r2SCAN predicts that rhombohedral potassium niobium oxide (space group R3m) has an E_f of -2.8 eV per atom. In the lab, KNbO3 (orthorhombic perovskite, Amm2) shows a formation enthalpy of -1336 kJ/mol (powder, 298 K, oxide melt solution calorimetry with thermochemical cycle).
r2SCAN gives a neutral iron vacancy defect in L10 iron palladium (space group P4/mmm) a total magnetic moment change ΔM upon vacancy formation of -3.04 μB.
r2SCAN gives the (11-2) surface of Na2CuF4 (space group P21/c) a γ_surf of 0.5 J/m^2.
r2SCAN predicts that LiPd2Cu (space group P4/mmm) has a K0 of 129 GPa.
r2SCAN predicts that MnCo5Al4 (space group P4/mmm) (remark: the magnetic order is undecided) has a largest local moment of 3.17 μB, a saturation magnetization of 0.49 T, a magnitude of the spin polarization at the Fermi level of 40 % and an E(lowest non-FM order) − E(FM) of 0.0 meV per magnetic atom.
r2SCAN gives ZrVN (space group P4/nmm) a crystal density of 6.78 g/cm³, an energy above the convex hull of competing phases of -55 meV/atom, an atomization energy per atom of 6.39 eV per atom and a N(EF) of 0.35 per eV per atom.
HSE06 gives CuIn8As7S32 (space group I-4) a calculated bandgap of 1.0 eV.
a hydrogen-like model (on r2SCAN+rVV10's band mass) predicts that interstitial hydrogen in bismuth(III) telluride (space group C2/m) (remark: a hydrogen-like estimate) has a deepest defect energy level (above the VBM or below the CBM, whichever is closer) of 0.00 eV and an EC − ED of 0.00 eV.
r2SCAN predicts that a (101)-oriented surface of alpha-copper(I) tetrachloroaluminate has an ionization potential (IP) of 5.9 eV.
r2SCAN+rVV10 gives Mn3FeS6 (space group P1) a shear modulus G of 17 GPa and a Young modulus of 44 GPa.
r2SCAN gives Sc17Ir6WO36 (space group P1) a shear modulus G of 62 GPa and a Young modulus of 168 GPa.
r2SCAN gives the (131) surface of Gd3FeO6 (space group Cmc21) (remark: may be polar) a γ_surf of 1.2 J/m^2.